compound; space group; case; functional; remark; result; measured
WAsBr; -; free-standing 2D crystal, strained +2% along both in-plane axes; rev-vdW-DF2; -; calculated electronic band gap 0.79 eV; -
GeO2 (germanium dioxide); #9; (001)-plane biaxial strain: -1.5%; DFT-PBE; -; "ΔE vs. the undeformed cell 1.873 meV per atom; average in-plane normal stress (+ tensile, − compressive) -0.950 GPa"; -
TiPd4AlI2 (titanium palladium aluminum iodide); #44; (001)-plane biaxial strain: +2.4%; PBE+D3(BJ); -; "longest center-to-vertex distance in the Pd coordination polyhedron 2.876 Å; perpendicular strain ε⊥ along the (001) normal -3.170 %"; -
TiHfCSi; R3m; at 6 GPa; DFT-PBE; -; "density of electronic states g(E) within roughly 0.2 eV on either side of the Fermi level 0.378 states/eV per atom; average electron speed at the Fermi level 5.030 10⁵ m/s"; -
intermetallic CoCuAl; #156; -; WC; -; net spin moment 0.35 μ_B/atom; -
AlGaSnO5; P2/m; -; DFT-PBE; -; hole effective mass mh* harmonically averaged over directions 3.849 m_0; -
Sc3PbC (scandium lead carbide); #221; (001)-plane biaxial strain: -0.75%; optB88-vdW; -; density of electronic states g(E) within roughly 0.2 eV on either side of the Fermi level 0.524 states/eV per atom; -
NaBiSe2 (sodium bismuth selenide); #123; in the NaBiS2 lattice; rSCAN; -; calculated electronic band gap 0.00 eV; -
AlSb (aluminum antimonide); #59; (100)-plane biaxial strain: +0.8%; WC; -; calculated electronic band gap 0.00 eV; unstrained AlSb (F-43m): band gap = 1.6 eV
SnO (tin monoxide); #225; -; PBEsol+U; -; "Voigt–Reuss–Hill shear modulus 30.17 GPa; Young's modulus (Voigt–Reuss–Hill average) 82.72 GPa; stiffness matrix element C11 143.6 GPa; stiffness matrix element C12 82.95 GPa; stiffness matrix element C13 92.41 GPa; stiffness matrix element C33 137.2 GPa"; -
NiGeSe2; #99; -; HSEsol; -; calculated electronic band gap 0.00 eV; -
FeCoPdNi; Pmmm; -; DFT-PBEsol; -; "density of electronic states g(E) within roughly 0.2 eV on either side of the Fermi level 0.727 states/eV per atom; spin polarization near the Fermi level -60.98 %; largest on-site spin moment 2.848 μ_B"; -
antiperovskite Ca3SnO; -; (001)-plane biaxial strain: +1.5%; optB86b-vdW; -; lowest zone-center optical phonon frequency (negative if imaginary) 109.4 1/cm; -
hexagonal K3Bi; P63/mmc; -; DFT-PBEsol; doubtful; Poisson's ratio (Voigt–Reuss–Hill average) 0.283; -
HfTaC2 (hafnium tantalum carbide); #10; P4/mmm atomic arrangement; SCAN; -; density of electronic states g(E) within roughly 0.4 eV on either side of the Fermi level 0.248 states/eV per atom; -
VGeSi; #43; [100] axis strained by +1.5%, remaining dimensions unchanged; DFT-PBEsol; -; calculated electronic band gap 0.00 eV; -
ordered GeSe0.375Te0.625; #8; (001)-plane biaxial strain: +3%; DFT-r2SCAN; -; "longest center-to-vertex distance in the Se coordination polyhedron 3.401 Å; perpendicular strain ε⊥ along the (001) normal -2.351 %"; -
intermetallic RbBi2; #227; in the KBi2 lattice; DFT-PBEsol; doubtful; density of electronic states g(E) within roughly 0.2 eV on either side of the Fermi level 0.646 states/eV per atom; -
Zn2SeTe; P-4m2; -; DFT-PBE; -; "Voigt–Reuss–Hill shear modulus 24.45 GPa; Young's modulus (Voigt–Reuss–Hill average) 63.26 GPa; stiffness matrix element C11 90.34 GPa; stiffness matrix element C12 23.38 GPa; stiffness matrix element C13 40.38 GPa"; -
Zr2TiSiO8; #119; (001)-plane biaxial strain: +1%; DFT-PBE; -; "lattice parameter a 6.837 Å; unit cell dimension c 6.185 Å; ρ_calc 4.439 g/cm³; average nearest-neighbour interatomic distance 1.803 Å; minimum first-shell coordination distance d_min of O 1.653 Å; longest center-to-vertex distance in the O coordination polyhedron 1.805 Å"; -
Rb2LiRhF6 (rubidium lithium rhodium fluoride); #164; -; HSE06@PBE; -; calculated electronic band gap 4.58 eV; -
Sn2CGe; #6; -; DFT-PBEsol; -; formation enthalpy 0.45 eV/atom; -
PbSiC2; #25; -; DFT (LDA); doubtful: it includes the strain energy of another functional's geometry; formation enthalpy 0.86 eV/atom; -
CoNiGeSi; #4; (010)-plane biaxial strain: -1.5%; MACE-MPA-0 (machine-learned potential); -; average volume per atom 11.6 A^3/atom; -
intermetallic Ti2NiAl5; #3; at p = 16 GPa; DFT-PBEsol; -; density of electronic states g(E) within roughly 0.2 eV on either side of the Fermi level 0.555 states/eV per atom; -
2H-CuGaO2; P63/mmc; -; DFT-PBEsol; -; average volume per atom 11.1 A^3/atom; CuGaO2 (R-3m): volume = 11.32 Å³/atom (diffraction)
MnCoB2 (manganese cobalt boride); #31; -; SevenNet-l3i5 (machine-learned potential); -; average volume per atom 8.0 A^3/atom; -
MnSnNP; P3m1; -0.5% uniaxial strain along [1-100]; DFT-PBE; -; net spin moment 0.54 μ_B/atom; -
TiNbCN; Cm; -; DFT-PBEsol; -; formation enthalpy -1.22 eV/atom; -
intermetallic La2Ag3Pd3Al4; #38; -; vdW-DF-C09; -; density of electronic states g(E) within roughly 0.4 eV on either side of the Fermi level 0.519 states/eV per atom; -
WGeSi; #65; (001)-plane biaxial strain: +1.2%; SevenNet-l3i5 (machine-learned potential); -; "ΔE vs. the undeformed cell 5.490 meV per atom; average in-plane normal stress (+ tensile, − compressive) 4.864 GPa"; -
CaCo2ZrO6 (calcium cobalt zirconium oxide); #123; -; SevenNet-0 (machine-learned potential); -; average volume per atom 10.4 A^3/atom; -